Computed values

Measurements on CdF2 (Fm-3m) find a volume of 13.03 Å³/atom (diffraction).
Task: estimate the DFT (PBE) result for cubic CdF2.
Answer: volume 14 Å³/atom

Q: What does rigid-ion Morse (force field) give for Sn2SiGeO8 in Pmmm (biaxial ε∥ = +2%, (001) plane)?
A: The volume is 11 Å³/atom.

Q: What does PBE+D3(BJ) give for AuHO in Aem2?
A: The volume is 13 Å³/atom.

Task: estimate the rev-vdW-DF2 result for In4Se3S in P3m1.
Answer: volume 29 Å³/atom

Task: estimate the MEAM (force field) result for Fe3Co2Ni in P2/m (biaxial ε∥ = +2%, (100) plane).
Answer: volume 12 Å³/atom

Q: What does PET-OMAD-S (machine-learned potential) give for P2TeO8 in Pnnm (biaxial ε∥ = +1.5%, (001) plane)?
A: The volume is 13 Å³/atom.

Q: What does PBE+U give for ZnCuRh4O8 in F-43m?
A: The volume is 11 Å³/atom.

Q: What does PBE+D3(BJ) give for Hf2ZrSnTe8 in P2/m?
A: The volume is 30 Å³/atom.

Q: What does DFT (PBE) give for SrZrFe4 in F-43m (ferromagnetic configuration)?
A: The volume is 16 Å³/atom.

Task: estimate the PET-OMat-S (machine-learned potential) result for ZrV3N4 in Cmmm (remark: not the ground state).
Answer: volume 10 Å³/atom

Measurements on unstrained Nb3Rh (Pm-3n) find a volume of 16.73 Å³/atom (diffraction).
Task: estimate the PET-OMAD-S (machine-learned potential) result for Nb3Rh in Pm-3n (biaxial ε∥ = -0.8%, (001) plane).
Answer: volume 17 Å³/atom

Task: estimate the MACE-MPA-0 (machine-learned potential) result for Bi4P2Te5Se in P3m1.
Answer: volume 32 Å³/atom